CuCoSbAs(11-20) surface (P3m1), 3.8 Å thick film / DFT (PBE) / electronic DOS in a window of about ±0.2 eV centered on the Fermi energy: 0.660 states/eV per atom
indium aluminum oxide (InAlO3) (Cc), (010)-oriented surface, 12.1 Å thick film / hybrid DFT (HSE06) / calculated band gap: 3.72 eV
intermetallic Ca6Cu3Al19Sn2 (P2), distant pair / AM05 (remark: doubtful: it includes the strain energy of another functional's geometry) / energy change ΔE on forming the pair from isolated defects: 0.321 eV
GeC3(100) surface (Imm2), 7.1 Å thick film / PET-OMat-S (machine-learned potential) / surface formation energy: 0.56 J/m2
M'-YTaO4 (P2/c), (010) surface, 5.4 Å film / BLYP / IP: 7.28 eV
PtAu (R-3m) / DFT (PBEsol) / electronic DOS in a window of about ±0.2 eV centered on the Fermi energy: 0.607 states/eV per atom / average Fermi velocity: 6.270 10⁵ m/s
hexagonal-diamond Ge(0001) surface, 6.7 Å slab, dangling bonds saturated with H / rSCAN / IP: 4.77 eV
wurtzite BN(11-20) surface, 8.9 Å thick film / WC / IP: 6.69 eV
TiMo3N4 (P-6m2), S substituting for N (next to 3 Mo and 3 Ti), 25% S / DFT-LDA / electronic DOS in a window of about ±0.4 eV centered on the Fermi energy: 0.442 states/eV per atom
strontium zirconium oxide (SrZrO3) (Imma) / DFT (PBE) (remark: doubtful) / average nearest-neighbor distance ⟨dNN⟩: 2.188 Å / lattice constant a: 5.857 Å / lattice constant b: 8.224 Å / cell length c: 5.865 Å
MgGeTi2O6, sheet / DFT (PBE) (remark: doubtful) / CBM depth below vacuum: 4.10 eV
ordered Mg0.5Zn0.5O (R-3m), N-for-O substitution (NO), 1 out of 14 / DFT (PBEsol) / lattice constant a: 3.013 Å / cell length c: 14.61 Å / average distance from the dopant site to its 6 nearest neighbors: 2.109 Å / volume change per atom: 0.466 %
Hg3CdSeTe3 (Cm) / DFT (r2SCAN) / formation enthalpy: -0.30 eV/atom
alpha-Fe2O3 (R-3c), (0001) surface, 8.8 Å film / DFT (PBEsol) (remark: doubtful) / vacuum work function: 3.76 eV; vs expt.: work function 4.5 eV (α, single crystal, (0001) face, ion-bombarded surface)
TlInPb2I6 (Amm2) / DFT (PBE) / formation enthalpy: -0.74 eV/atom
Sn2PtS3Se3 (Cm) / rVV10 / average volume per atom: 23.7 Å³ per atom
MoWSe2Te2 (P-6m2), Nb-for-W substitution (NbW), 1 out of 4 / rev-vdW-DF2 / lattice constant a: 3.424 Å / cell length c: 13.52 Å / average distance from the dopant site to its 6 nearest neighbors: 2.603 Å / volume change per atom: -0.029 %
monoclinic Ga2S3(010) surface (Cc), 9.6 Å thick film / DFT-LDA / calculated minimum direct energy gap: 1.721 eV; vs expt.: bulk Ga2S3 (monoclinic, Cc): band gap 3.05 eV (single crystal, 300 K, thermoreflectance)
CdSbS2Cl(001) surface (Pnma), 6.4 Å thick film / MS2 / calculated minimum direct energy gap: 1.418 eV
half-Heusler SnInLi(110) surface, 11.8 Å thick film / DFT (PBE) (remark: doubtful) / electronic DOS in a window of about ±0.2 eV centered on the Fermi energy: 0.104 states/eV per atom
MoNbS2Se2 (P-6m2), P-for-S substitution (PS), 1 out of 8 / PBE+D3(BJ) (remark: doubtful) / electronic DOS in a window of about ±0.4 eV centered on the Fermi energy: 0.445 states/eV per atom
In3PSbAs (Pmm2) / SevenNet-l3i5 (machine-learned potential) / longitudinal acoustic velocity (polycrystalline average): 3.752 km s⁻¹ / transverse sound velocity vt of the polycrystalline aggregate: 2.014 km s⁻¹ / Debye temperature ΘD from the average sound velocity: 213.9 K
ilmenite-type TiCdO3 / DFT (PBEsol) / average volume per atom: 11.8 Å³ per atom; vs expt.: volume 11.85 Å³/atom (diffraction)
Ga4Te2SeS (P3m1), Si-for-Ga substitution (SiGa) (site 3 of 8), 12.5% Si doping / r2SCAN+D3(BJ) (remark: doubtful) / total magnetization of the cell: 0.155 Bohr magnetons / highest spin moment of any atom: 0.023 Bohr magnetons
InAl2AsBi2(010) surface (Cm), 6.7 Å thick film / DFT (PBE) / surface formation energy: 0.39 J/m2
intermetallic La2Pd2Cd(101) surface (P4/mbm), 3.5 Å thick film / DFT (PBEsol) / surface formation energy: 1.15 J/m2
ordered Hf0.6Zr0.4N (Immm) / PET-OMAD-S (machine-learned potential) / bulk modulus: 257 GPa
CaLi2SiO4(100) surface (I-42m), 12.6 Å thick film / DFT (r2SCAN) / surface formation energy: 1.20 J/m2
ordered Si2.5Ge0.5N4 (Pm) / DFT-LDA (remark: doubtful: it includes the strain energy of another functional's geometry) / formation enthalpy: -1.21 eV/atom
intermetallic MnFe3Co2Ni10 (P4mm), mid pair / MEAM (force field) (remark: doubtful: the cells may differ in a second way, such as a distortion that only some of them made, so their differences needn't come from the stated change) / energy change ΔE on forming the pair from isolated defects: -0.009 eV
HgCd2SeTe2(11-20) surface (P3m1), 9.0 Å thick film / DFT-LDA / IP: 5.45 eV
cementite (Fe3C) / DFT (PBE) / average volume per atom: 9.5 Å³ per atom; vs expt.: volume 9.66 Å³/atom (20 K, diffraction)